DFT results

[DFT (PBEsol)] rock-salt ScSb (space group Fm-3m), -1% biaxial strain in the (110) plane: volume = 24.1 Å³/atom; vs measured: unstrained ScSb (Fm-3m): volume 25.14 Å³/atom (diffraction)
[DFT (PBE)] As2BGa (space group P-4m2, #115), +2% isotropic strain within the (001) plane: volume = 19.0 Å³/atom
[DFT (PBEsol)] Al (space group Fm-3m), at 3 GPa: volume = 15.6 Å³/atom; vs measured: Al (Fm-3m) at ambient pressure: volume 16.41 Å³/atom (diffraction)
[PET-OMAD-S (machine-learned potential)] rock-salt indium antimonide (space group Fm-3m, #225): volume = 27.4 Å³/atom; vs measured: InSb (F-43m): volume 34.12 Å³/atom (diffraction)
[r2SCAN meta-GGA] Hf2N4NbTi (space group I-4m2, #119): volume = 10.9 Å³/atom
[SCAN] MgGeN2 (space group P3m1): volume = 11.9 Å³/atom
[GFN1-xTB (tight binding)] InP (indium phosphide), +0.75% isotropic strain within the (111) plane: volume = 26.9 Å³/atom; vs measured: unstrained InP (F-43m): volume 25.41 Å³/atom (diffraction)
[WC] WTaCSi (space group P3m1): volume = 13.1 Å³/atom
[DFT (PBE)] cubic ZnIn2S4 (space group Fd-3m): volume = 22.1 Å³/atom; vs measured: volume 21.21 Å³/atom (diffraction)
[DFT (PBEsol)] B19 MoPt, +2.25% isotropic strain within the (010) plane: volume = 15.4 Å³/atom
[GFN1-xTB (tight binding)] BN (boron nitride) (space group P-6m2, #187), +3% isotropic strain within the (0001) plane: volume = 9.7 Å³/atom; vs measured: unstrained BN (F-43m): volume 5.91 Å³/atom (diffraction)
[r2SCAN meta-GGA] wurtzite cadmium selenide: volume = 29.0 Å³/atom; vs measured: volume 28.05 Å³/atom (diffraction)
[DFT (PBEsol)] AlAs (aluminum arsenide): volume = 22.9 Å³/atom; vs measured: volume 22.67 Å³/atom (diffraction)
[PET-OMat-S (machine-learned potential)] fluorite-type lanthanum dihydride, pressure: 10 GPa: volume = 13.2 Å³/atom; vs measured: LaH2 (Fm-3m) at ambient pressure: volume 15.00 Å³/atom (diffraction)
[DFT (PBE)] YSi2 (yttrium disilicide) (space group I4/mmm, #139): volume = 21.7 Å³/atom; vs measured: YSi2 (P6/mmm): volume 17.53 Å³/atom (diffraction)
[PET-OMat-S (machine-learned potential)] CoRuSi2 (space group P4/mmm, #123): volume = 11.8 Å³/atom